SrZrN2 (space group R-3m, rhombohedral), biaxial ε∥ = +1.2%, (0001) plane by HLE17 => calculated minimum direct band gap 1.291 eV
Ba2Zn2AsSbF2 (space group P4mm, tetragonal) by GAM => calculated minimum direct band gap 0.165 eV
B5N4P (space group I-4, tetragonal), +2.4% strain applied along the [001] axis by DFT-HSE06 => calculated minimum direct band gap 4.686 eV
CdHg2ZnS4 (space group Cm) by DFT-HSE06 => calculated minimum direct band gap 1.328 eV
Cu2HgSiSeS2Te (space group Cm, monoclinic), -1% strain applied along the [100] axis by TPSSh => calculated minimum direct band gap 1.025 eV
SrCaAsCl (space group R3m, rhombohedral) by DFT-r2SCAN => calculated minimum direct band gap 1.831 eV
SiO2 (space group P6_322, hexagonal) by DFT-HSE06 => calculated minimum direct band gap 7.354 eV [experiment: SiO2 (P42/mnm): optical gap 8.75 eV (single crystal, 290 K, optical absorption threshold)]
ilmenite ZnSnO3 by evGW@r2SCAN => calculated minimum direct band gap 4.181 eV [experiment: optical gap 3.7 eV (at an unstated temperature, by optical absorption)]
ZrV2O4 (space group Imma, orthorhombic), fixed TiV2O4 cell by DFT-HSE06 => calculated minimum direct band gap 2.119 eV, maximum local spin moment 2.276 μB
In4GaAlP6 (space group P3m1, trigonal) by DFT-HSE06 => calculated minimum direct band gap 1.517 eV
Mg2Zn2S3Te (space group R3m, rhombohedral), under biaxial strain of +1.5% in the (0001) plane, other dimensions fixed by DFT-HSE06 => calculated minimum direct band gap 1.264 eV, E_strained − E_unstrained 4.196 meV atom⁻¹, mean in-plane stress (negative in compression) 1.835 GPa
tetragonal zircon BiVO4, under biaxial strain of +2.25% in the (001) plane, other dimensions fixed by HISS => calculated minimum direct band gap 4.682 eV, E_strained − E_unstrained 10.64 meV atom⁻¹, mean in-plane stress (negative in compression) 4.976 GPa
α-CdSO4 by DD-r2SCANH => calculated minimum direct band gap 7.581 eV
CuPS3 (space group P4_2/mnm, tetragonal), pressurized to 4 GPa by DFT (LDA) => calculated minimum direct band gap 1.053 eV [experiment: CuPS3 (P42/mnm) at ambient pressure: band gap 2.2 eV (298 K, UV-vis diffuse reflectance)]
In3AlO6 (space group P-6m2), -0.8% uniaxial strain along [11-20] by evGW0@r2SCAN => calculated minimum direct band gap 3.340 eV
6H-CdI2 (space group P3m1, trigonal) by r2SCAN+D3(BJ)-ATM => calculated minimum direct band gap 2.917 eV [experiment: CdI2 (P63mc): smallest direct gap 3.8 eV (at an unstated temperature, by optical reflectivity, on a single crystal)]
LuTaO4 (space group Cmcm, orthorhombic) by DFT-r2SCAN => calculated minimum direct band gap 5.017 eV
SnS (space group P3m1, trigonal), biaxial ε∥ = +0.75%, (0001) plane by DFT-HSE06 => calculated minimum direct band gap 1.719 eV [experiment: unstrained SnS (α, orthorhombic): smallest direct gap 1.3 eV]
B2AsSb (space group P-4m2, tetragonal) by PBEsol+SOC => calculated minimum direct band gap 0.733 eV
chalcopyrite CuBS2, under uniaxial strain of +1% in the [110] direction, other dimensions fixed by HISS => calculated minimum direct band gap 3.228 eV [experiment: unstrained CuBS2 (I-42d): band gap 3.61 eV (powder, UV-Vis diffuse reflectance)]
HgGaBr (space group P3m1, trigonal), fixed HgGaCl cell by DFT-HSE06 (remark: doubtful: the gap is so narrow that the bands may be crossed or inverted) => calculated minimum direct band gap 1.723 eV
WSTe (space group R3m, rhombohedral), biaxial ε∥ = -1.5%, (0001) plane by HSE06+D3(BJ) => calculated minimum direct band gap 2.024 eV
Ca2Y2AgAuTe6 (space group Amm2), +2% biaxial strain in the (001) plane, other dimensions held by HLE16 => calculated minimum direct band gap 1.412 eV
ordered InP0.8Sb0.2 (space group Imm2, orthorhombic), biaxial ε∥ = -1.2%, (100) plane by DFT-HSE06 => calculated minimum direct band gap 0.821 eV
LiTiNO (space group P-6m2), on the lattice of LiHfNO by DFT-HSE06 => calculated minimum direct band gap 1.498 eV
AlAsO4 (space group I-4), +1% biaxial strain in the (001) plane by DFT-PBEsol => calculated minimum direct band gap 4.512 eV
BaScLiSSe2 (space group Cmcm, orthorhombic), biaxial ε∥ = +1%, (100) plane by r2SCAN+D3(BJ)-ATM => calculated minimum direct band gap 1.893 eV
KNa2P (space group Pmmn, orthorhombic), biaxial ε∥ = -0.75%, (001) plane by WC => calculated minimum direct band gap 0.295 eV
BaGeAs2O8 (space group C2/m, monoclinic), biaxial ε∥ = -2%, (001) plane by DFT-PBEsol => calculated minimum direct band gap 3.130 eV
RbMgTlF4 (space group I4mm, tetragonal), biaxial ε∥ = +1.2%, (001) plane by DFT (LDA) => calculated minimum direct band gap 4.004 eV
In2SSe2 (space group C2/m, monoclinic) by DFT-HSE06 => calculated minimum direct band gap 1.336 eV
CaSi2O5 (space group C2/c, monoclinic), fixed CaGe2O5 cell by DFT-HSE06 => calculated minimum direct band gap 5.820 eV